LDA run on LiNbOsSn (F-43m) finished: atomic volume = 15.4 A^3/atom
PBEsol run on Ba3CaSe4 (P4/mmm) finished: elastic stiffness constant C13 = 14.51 GPa, elastic stiffness constant C33 = 97.53 GPa, elastic stiffness constant C44 = 16.60 GPa, ν_VRH = 0.259, aggregate compressional wave velocity VP = 3.912 km s⁻¹, transverse acoustic velocity vT in polycrystalline form = 2.230 km s⁻¹
HSE06 run on Cd2Hg2Se3S (C2) finished: directionally averaged hole effective mass (harmonic mean) = 0.168 m_e, excess enthalpy over a mechanical mixture of I-42d CdHgSe2 and I-42d CdHgS2 = 2.915 meV atom⁻¹
PET-OMAD-S (machine-learned potential) run on BaAg2SiS3Se (P1) finished: lowest optical phonon frequency at Γ (imaginary shown as negative) = 44.22 cm⁻¹
optB88-vdW run on WTi5N3 (P3m1), on the lattice of WMo5N3 finished: electronic density of states near the Fermi level (within about 0.2 eV) = 0.940 states/eV per atom
PBEsol run on zinc blende BP, -1.6% uniaxial strain along [001] (remark: without LO-TO splitting) finished: ω_max(Γ) = 819 cm⁻¹; vs expt.: unstrained BP (zinc blende, F-43m): highest zone-centre phonon 794 cm⁻¹ (300 K, Raman scattering)
r2SCAN run on KSrIrH6 (F-43m) finished: atomic volume = 12.9 A^3/atom
r2SCAN run on Ag2ZnGeS4 (I-42m) finished: electron effective mass = 0.18 m_e
r2SCAN run on La6BiS12 (R-3) (remark: doubtful) finished: electronic density of states near the Fermi level (within about 0.4 eV) = 0.318 states/eV per atom
EAM (force field) run on Ta2W2Ti (I4mm) finished: elastic stiffness constant C44 = 112.8 GPa, ν_VRH = 0.311, aggregate compressional wave velocity VP = 4.628 km s⁻¹, transverse acoustic velocity vT in polycrystalline form = 2.422 km s⁻¹, θD^el = 314.1 K
SG4 run on α-VIr (Cmmm), -0.5% uniaxial strain along [100] finished: calculated band gap Eg = 0.00 eV
HSE06 run on Cd3ZnSTe3 (R3m), +1.5% biaxial strain in the (11-20) plane finished: atomic volume = 31.7 A^3/atom